{"formula": "Fe2Co2PtNi (10-10) surface", "sg": "P-3m1, no. 164", "case": "14.0 Å film", "xc": "HSE06", "largest atomic spin magnetic moment [μB]": 3.457}
{"formula": "BaIrPdO6", "sg": "P312, no. 149", "xc": "r2SCAN+rVV10", "largest atomic spin magnetic moment [μB]": 1.213}
{"formula": "orthorhombic magnesium germanium nitride", "case": "magnesium-site tungsten, 1 in 8", "xc": "vdW-DF-C09", "remark": "doubtful: differences from other cells or methods may come from unequal k-meshes, smearings or other settings", "largest atomic spin magnetic moment [μB]": 1.334}
{"formula": "BaUTe4", "sg": "C2/m, no. 12", "xc": "PBEsol", "remark": "doubtful: the k-mesh, or the interpolation on it, may be too coarse", "largest atomic spin magnetic moment [μB]": 2.122}
{"formula": "MgLa2VO6", "sg": "R-3, no. 148", "xc": "TASK", "largest atomic spin magnetic moment [μB]": 1.044}
{"formula": "Cs2SrMnBr6", "sg": "P-3m1, no. 164", "xc": "r2SCAN+rVV10", "largest atomic spin magnetic moment [μB]": 4.607}
{"formula": "NaMnSi2O6", "sg": "C2/c, no. 15", "xc": "HLE16", "largest atomic spin magnetic moment [μB]": 4.080}
{"formula": "manganese dicyanamide (MnC4N6)", "sg": "P42/mnm, no. 136", "xc": "r2SCAN+rVV10", "remark": "not the ground state", "largest atomic spin magnetic moment [μB]": 4.335, "observed": "MnC4N6 (Pnnm): ordered moment = 4.61 μB (for Mn, neutron powder diffraction)"}
{"formula": "ordered NbVS2.5Te1.5", "sg": "Pm, no. 6", "xc": "HSE06+D3(BJ)", "largest atomic spin magnetic moment [μB]": 1.700}
{"formula": "KGdS2 (11-20) surface", "sg": "R-3m, no. 166", "case": "6.1 Å film", "xc": "r2SCAN", "largest atomic spin magnetic moment [μB]": 7.004}
{"formula": "MnPdS2 (10-10) surface", "sg": "R-3m, no. 166", "case": "4.5 Å film", "xc": "HISS", "largest atomic spin magnetic moment [μB]": 4.083}
{"formula": "HfMoO4 (100) surface", "sg": "Cmmm, no. 65", "case": "10.0 Å film", "xc": "HSE12", "largest atomic spin magnetic moment [μB]": 1.566}